DFT results

PW91 predicts that an isolated sheet of alpha-GeSe (Pnma) (2-layer stack) has an E_vac − E_CBM of 3.6 eV. As measured, GeSe (Pnma) has an electron affinity of 4.27 eV (ionisation energy less the band gap). LDA predicts that a sheet of MnS2 (P-1) (2 layers) has an E_vac − E_CBM of 5.2 eV.